Computed values

Within r2SCAN, orthorhombic ordered In$_{0.5}$Al$_{0.5}$P$_{0.25}$As$_{0.75}$ (Cmmm, No. 65) is found to have a lattice constant a of 7.766 Å, a lattice constant b of 10.86 Å, a c-axis length of 3.847 Å, a crystallographic density D$_x$ of 5.524 g/cm^3, a mean distance to the closest neighbouring atom of 2.697 Å and a shortest In–neighbor distance in the first coordination shell of 2.675 Å.
HfVSi (P4/nmm) was studied in r2SCAN, where its lattice constant a equals 3.645 Å, its c-axis length equals 7.144 Å, its crystallographic density D$_x$ equals 9.010 g/cm^3 and its mean distance to the closest neighbouring atom equals 2.592 Å. In the lab, HfVSi (P4/nmm) shows a = 3.662, c = 7.135 Å (PbFCl type).
Ir3Si2 (P-3m1) (+2% biaxial strain in the (0001) plane) was studied in r2SCAN, where its lattice constant a equals 4.065 Å, its c-axis length equals 5.027 Å, its crystallographic density D$_x$ equals 14.61 g/cm^3, its mean distance to the closest neighbouring atom equals 2.432 Å, its shortest Si–neighbor distance in the first coordination shell equals 2.403 Å and its first-shell Si bond distance (max.) equals 2.624 Å. Experiment gives unstrained Ir3Si2 (hexagonal, P63/mmc) a density of 15.22 g/cm³.
Within HSE06, orthorhombic BaSr$_2$O$_3$ (Immm, No. 71) (chemically ordered, Imm2) is found to have a lattice constant a of 3.721 Å, a lattice constant b of 5.293 Å, a c-axis length of 11.24 Å, a crystallographic density D$_x$ of 5.406 g/cm^3 and a mean distance to the closest neighbouring atom of 2.575 Å.
triclinic C$_{20}$H$_{10}$F$_8$O$_4$ (P$\bar{1}$, No. 2) was studied in rVV10, where its lattice constant a equals 4.622 Å, its lattice constant b equals 5.512 Å, its c-axis length equals 17.84 Å, its crystallographic density D$_x$ equals 1.768 g/cm^3 and its mean distance to the closest neighbouring atom equals 1.235 Å.
Within r2SCAN, orthorhombic AgCu$_2$AsS$_4$ (Pmn2$_1$, No. 31) is found to have a lattice constant a of 7.722 Å, a lattice constant b of 6.433 Å, a c-axis length of 6.262 Å, a crystallographic density D$_x$ of 4.678 g/cm^3 and a mean distance to the closest neighbouring atom of 2.274 Å.
monoclinic ordered Cd$_{0.6}$Zn$_{0.4}$Se$_{0.6}$Te$_{0.4}$ (Cm, No. 8) was studied in r2SCAN, where its lattice constant a equals 22.56 Å, its lattice constant b equals 4.317 Å, its c-axis length equals 6.097 Å, its crystallographic density D$_x$ equals 5.569 g/cm^3, its mean distance to the closest neighbouring atom equals 2.574 Å and its lattice angle β of the conventional cell equals 105.4 °.
rhombohedral RuCoNi$_2$Si$_8$ (R$\bar{3}$m, No. 166) (-1% axial strain in the [1$\bar{1}$00] direction) was studied in PBEsol, where its lattice constant a equals 3.786 Å, its c-axis length equals 38.03 Å, its crystallographic density D$_x$ equals 5.261 g/cm^3, its mean distance to the closest neighbouring atom equals 2.317 Å, its shortest Ni–neighbor distance in the first coordination shell equals 2.322 Å and its first-shell Ni bond distance (max.) equals 2.349 Å.
monoclinic NiPt (P2/m, No. 10) (+1% axial strain in the [001] direction) was studied in PBEsol, where its lattice constant a equals 6.415 Å, its lattice constant b equals 2.666 Å, its c-axis length equals 9.073 Å, its crystallographic density D$_x$ equals 16.30 g/cm^3, its mean distance to the closest neighbouring atom equals 2.556 Å and its shortest Pt–neighbor distance in the first coordination shell equals 2.523 Å.
Within r2SCAN, La3Rh4Ge4 (Immm) (+1.5% biaxial strain in the (001) plane) is found to have a lattice constant a of 4.255 Å, a lattice constant b of 4.309 Å, a c-axis length of 24.99 Å, a crystallographic density D$_x$ of 8.110 g/cm^3, a mean distance to the closest neighbouring atom of 2.678 Å and a shortest Ge–neighbor distance in the first coordination shell of 2.469 Å. Experimentally, La3Rh4Ge4 (Immm) has a = 4.175, b = 4.241, c = 25.234 Å (X-ray diffraction, on the paper's own axes). Experimentally, unstrained La3Rh4Ge4 (U3Ni4Si4 type, Immm) has a density of 8.32 g/cm³.
triclinic C$_{18}$H$_{12}$N$_6$NiS$_4$ (P$\bar{1}$, No. 2) (1 GPa) was studied in r2SCAN+D3(BJ), where its lattice constant a equals 7.165 Å, its lattice constant b equals 8.726 Å, its c-axis length equals 9.095 Å, its crystallographic density D$_x$ equals 1.748 g/cm^3, its mean distance to the closest neighbouring atom equals 1.208 Å and its shortest C–neighbor distance in the first coordination shell equals 1.078 Å.
CsCl-type TiRu was studied in r2SCAN, where its lattice constant a equals 3.066 Å, its crystallographic density D$_x$ equals 8.579 g/cm^3 and its mean distance to the closest neighbouring atom equals 2.655 Å. Experiment gives it a = 3.06 Å (CsCl type).
Within r2SCAN+D3(BJ), monoclinic C$_{24}$H$_{28}$N$_2$O$_4$ (C2/c, No. 15) (1 GPa) is found to have a lattice constant a of 24.73 Å, a lattice constant b of 5.340 Å, a c-axis length of 17.94 Å, a crystallographic density D$_x$ of 1.398 g/cm^3, a mean distance to the closest neighbouring atom of 1.146 Å and a shortest H–neighbor distance in the first coordination shell of 1.023 Å. Experiment gives C24H28N2O4 (C2/c) a = 25.558, b = 5.754, c = 18.256 Å (single crystal, 173 K, single-crystal X-ray diffraction, on the paper's own axes).
Within r2SCAN, Ru2AgCu5 (P3m1) (+1.5% uniaxial strain along [0001]) is found to have a lattice constant a of 2.622 Å, a c-axis length of 17.55 Å, a crystallographic density D$_x$ of 9.974 g/cm^3, a mean distance to the closest neighbouring atom of 2.578 Å, a shortest Ru–neighbor distance in the first coordination shell of 2.622 Å and a first-shell Ru bond distance (max.) of 2.947 Å.
Within r2SCAN+D3(BJ), PtNb2Se6 (C2/m) (at 3 GPa) is found to have a lattice constant a of 12.05 Å, a lattice constant b of 3.341 Å, a c-axis length of 10.18 Å, a crystallographic density D$_x$ of 7.638 g/cm^3, a mean distance to the closest neighbouring atom of 2.513 Å and a shortest Nb–neighbor distance in the first coordination shell of 2.585 Å.
Within r2SCAN, cubic AgTlVF$_6$ (F$\bar{4}$3m, No. 216) (biaxially strained by -4.5% in the (111) plane) is found to have a lattice constant a of 8.476 Å, a crystallographic density D$_x$ of 5.254 g/cm^3, a mean distance to the closest neighbouring atom of 2.027 Å, a shortest V–neighbor distance in the first coordination shell of 1.842 Å, a first-shell V bond distance (max.) of 1.865 Å and a relative change in the (111) interplanar spacing of 7.334 %.
Within r2SCAN, monoclinic AuSnAs (C2, No. 5) is found to have a lattice constant a of 7.823 Å, a lattice constant b of 6.537 Å, a c-axis length of 6.649 Å, a crystallographic density D$_x$ of 8.584 g/cm^3, a mean distance to the closest neighbouring atom of 2.555 Å and a lattice angle β of the conventional cell of 117.3 °.
orthorhombic iron monoboride (Cmcm, No. 63) was studied in PBEsol, where its lattice constant a equals 2.837 Å, its lattice constant b equals 7.396 Å, its c-axis length equals 2.954 Å, its crystallographic density D$_x$ equals 7.143 g/cm^3, its mean distance to the closest neighbouring atom equals 1.965 Å and its shortest B–neighbor distance in the first coordination shell equals 1.819 Å. Experimentally, it has a = 2.951, b = 7.564, c = 2.953 Å (powder, X-ray diffraction, on the paper's own axes). Experimentally, FeB (orthorhombic, Pnma) has a density of 6.73 g/cm³ (theoretical density).
Within rev-vdW-DF2, monoclinic As$_2$Te$_5$ (C2/m, No. 12) is found to have a lattice constant a of 14.07 Å, a lattice constant b of 4.090 Å, a c-axis length of 9.427 Å, a crystallographic density D$_x$ of 6.097 g/cm^3, a mean distance to the closest neighbouring atom of 2.775 Å and a lattice angle β of the conventional cell of 127.7 °.
cubic Cs$_2$RbIrO$_6$ (Fm$\bar{3}$m, No. 225) was studied in r2SCAN, where its lattice constant a equals 9.190 Å, its crystallographic density D$_x$ equals 5.473 g/cm^3 and its mean distance to the closest neighbouring atom equals 2.226 Å.
triclinic C$_6$H$_8$Cl$_6$Cu$_2$N$_4$ (P$\bar{1}$, No. 2) (biaxially strained by -2.4% in the (001) plane) was studied in r2SCAN+D3(BJ) (remark: not the ground state), where its lattice constant a equals 3.718 Å, its lattice constant b equals 8.928 Å, its c-axis length equals 10.85 Å, its crystallographic density D$_x$ equals 2.455 g/cm^3, its mean distance to the closest neighbouring atom equals 1.427 Å and its shortest Cl–neighbor distance in the first coordination shell equals 2.035 Å. Experiment gives C6H8Cl6Cu2N4 (P-1) a = 3.878, b = 9.271, c = 10.716 Å (single crystal, 293 K, single-crystal X-ray diffraction, on the paper's own axes).
Within r2SCAN, rhombohedral Be$_3$CdHg$_3$S$_7$ (R3m, No. 160) is found to have a lattice constant a of 3.810 Å, a c-axis length of 68.75 Å, a crystallographic density D$_x$ of 5.566 g/cm^3, a mean distance to the closest neighbouring atom of 2.264 Å, a shortest Hg–neighbor distance in the first coordination shell of 2.456 Å and a first-shell Hg bond distance (max.) of 2.544 Å.
orthorhombic calcium orthostannate (Pbam, No. 55) (biaxially strained by +1.5% in the (001) plane) was studied in HSE06, where its lattice constant a equals 5.833 Å, its lattice constant b equals 9.903 Å, its c-axis length equals 3.241 Å, its crystallographic density D$_x$ equals 4.663 g/cm^3, its mean distance to the closest neighbouring atom equals 2.164 Å and its shortest Ca–neighbor distance in the first coordination shell equals 2.371 Å. In experiments on Ca2SnO4 (orthorhombic Pb2PtO4-type, Pbam), a = 5.75, b = 9.699, c = 3.266 Å (powder XRD, on the paper's own axes).
rhombohedral Ga$_3$Al$_2$N$_4$P (R3m, No. 160) was studied in r2SCAN, where its lattice constant a equals 3.261 Å, its c-axis length equals 40.75 Å, its crystallographic density D$_x$ equals 4.649 g/cm^3, its mean distance to the closest neighbouring atom equals 1.958 Å, its shortest N–neighbor distance in the first coordination shell equals 1.890 Å and its first-shell N bond distance (max.) equals 1.988 Å.